Simulation summary

compound  space group  system  experimental value  theory  remark  result
Nb3WAl2C2  P3m1  -  -  hybrid DFT (HSE06)  -  density of states within about 0.4 eV of the Fermi level 0.288 states/eV per atom
Ca4PdO6  R-3c, rhombohedral  magnesium dopant on a calcium site (6-fold site), 1 of 16 replaced  -  hybrid DFT (HSE06)  -  calculated widest gap near the Fermi level 3.667 eV; calculated gap between filled and empty levels 3.667 eV
Mg2La3Al7  R-3m, rhombohedral  neutral vacant magnesium site, calculated in a cell of 48 atoms  -  r2SCAN+SOC  -  density of states within about 0.4 eV of the Fermi level 0.398 states/eV per atom
YMnFeGe2(100) surface  I-4m2, tetragonal  3.9 Å thick layer  -  hybrid DFT (HSE06)  doubtful: it includes the strain energy of another functional's geometry  surface energy 1.50 J/m2
YRu2Ge2(100) surface  I4/mmm, tetragonal  6.3 Å thick layer  -  hybrid DFT (HSE06)  -  density of states within about 0.2 eV of the Fermi level 0.431 states/eV per atom
Mn2CoSn  F-43m  -  saturation moment per atom = 0.745 μB (polycrystal, 5 K, SQUID)  optPBE-vdW  doubtful  magnetic moment 0.75 μB/atom
h-lithium manganese borate  -  neutral vacant oxygen site (site 3 of 3), 36-atom supercell, elemental reference states  -  DFT (r2SCAN)  not the ground state  formation energy 6.36 eV
ZnPbTi4N2  P-6m2, hexagonal  neutral vacant nitrogen site, calculated in a cell of 32 atoms  -  DFT (r2SCAN)  -  density of states within about 0.4 eV of the Fermi level 0.606 states/eV per atom
Ru2Ir3Zn  P4/mmm, tetragonal  -  -  PET-OMAD-S (machine-learned potential)  -  shear modulus (Hill average) 169.7 GPa; Young's modulus (Hill average) 423.4 GPa; elastic constant C11 591.0 GPa; elastic constant C12 118.0 GPa; elastic constant C13 178.5 GPa; elastic constant C33 402.2 GPa
MoTaS4  P-6m2, hexagonal  antimony dopant on a sulfur site (next to 3 Mo), 1 of 16 replaced  -  r2SCAN+rVV10  -  density of states within about 0.4 eV of the Fermi level 0.508 states/eV per atom
Au8Ga3Sn2(100) surface  C2/m, monoclinic  20.0 Å thick layer  -  DFT (r2SCAN)  -  density of states within about 0.2 eV of the Fermi level 0.355 states/eV per atom
CaYAuSn  F-43m, cubic  -  -  optB88-vdW  doubtful: it includes the strain energy of another functional's geometry  formation energy -0.80 eV/atom
Nb5Au2  I4/mmm, tetragonal  neutral vacant niobium site (next to 14 Nb), in the niobium-rich limit, using a cell of 35 atoms  -  hybrid DFT (HSE06)  doubtful: it includes the strain energy of another functional's geometry  formation energy 4.22 eV
rock-salt neptunium nitride(001) surface  -  4.8 Å thick layer  -  PBEsol+SOC  -  density of states within about 0.2 eV of the Fermi level 2.178 states/eV per atom; largest spin moment on one atom 3.196 μB; largest orbital moment on one atom, in size 2.979 μB
MgBe2Zn2S5(11-20) surface  R3m, rhombohedral  3.7 Å thick layer  -  hybrid DFT (HSE06)  -  mean distance to the nearest neighbour 2.137 Å; distance between the film's outermost nuclei 2.521 Å; shortest distance between two atoms 1.996 Å
Sc5Bi4Se  -  (001)-oriented film, thickness: approx. 15 Å, indexing: ordered cell, substitution: In for outermost Bi  -  DFT (r2SCAN)  -  work function 4.61 eV
Ba2Pd6BSb  C2/m, monoclinic  neutral vacant barium site, 30-atom supercell, elemental reference states  -  hybrid DFT (HSE06)  doubtful: it includes the strain energy of another functional's geometry  formation energy 3.59 eV
SrNi2Ga2  Fddd, orthorhombic  -  -  PET-OMat-S (machine-learned potential)  without LO-TO splitting  highest zone-center phonon 263 cm-1
Ag2GaAl6(100) surface  C2/m, monoclinic  4.2 Å thick layer  -  DFT-PBEsol  doubtful  density of states within about 0.2 eV of the Fermi level 0.575 states/eV per atom
Hf3Zr2Se10  -  tin dopant on a zirconium site in a sheet, 1 of 4 replaced  -  DFT (r2SCAN)  -  lattice constant a 3.804 Å; lattice constant b 16.53 Å; height between the outermost atoms 3.148 Å; mean distance from the doped site to its 6 nearest neighbours 2.714 Å; change in area per atom 0.350 %
FeCo5Zn2(100) surface  I4/mmm, tetragonal  5.9 Å thick layer  -  DFT-PBEsol  -  surface energy 2.32 J/m2
CaCu4As2  P42/mnm  -  -  MS0  -  density of states within about 0.4 eV of the Fermi level 0.227 states/eV per atom
CoAgAl2(110) surface  Fm-3m, cubic  4.2 Å thick layer  -  DFT (r2SCAN)  -  surface energy 1.21 J/m2
AlB2-type tantalum diboride  -  -  -  HSEsol  -  density of states within about 0.4 eV of the Fermi level 0.262 states/eV per atom
Ti3InN  Cmmm, orthorhombic  boron dopant on a nitrogen site, 1 of 6 replaced  -  DFT-PBEsol  -  substitution energy 3.23 eV
RuIr2NiAl4(110) surface  P4mm, tetragonal  6.3 Å thick layer  -  DFT (r2SCAN)  -  mean distance to the nearest neighbour 2.513 Å; distance between the film's outermost nuclei 4.426 Å; shortest distance between two atoms 2.390 Å
Ag2HgSnSe4  Pmn21  Cd substituting for Hg, 1 in 4  -  hybrid DFT (HSE06)  -  calculated widest gap near the Fermi level 0.516 eV; calculated gap between filled and empty levels 0.516 eV
TaPt2(110) surface  Immm, orthorhombic  11.4 Å thick layer  -  DFT-PBEsol  -  surface energy 2.19 J/m2
Ga3AlP2Sb2  C2, monoclinic  neutral vacant aluminum site, 32-atom supercell, elemental reference states  -  DFT (LDA)  doubtful: it includes the strain energy of another functional's geometry  formation energy 3.19 eV
Cs2GeF2Cl4(100) surface  I4/mmm, tetragonal  3.5 Å thick layer  -  HSEsol+SOC  -  calculated band gap 5.06 eV
ZrIrGa2(110) surface  Cmcm, orthorhombic  7.7 Å thick layer  -  PET-OMAD-S (machine-learned potential)  -  surface energy 2.00 J/m2
Ag3AuCu2Ga4  Amm2, orthorhombic  -  -  DFT-PBEsol  doubtful: it relaxed to a cell whose proportions differ from the given one's by over 8%  volume 15.5 Å³/atom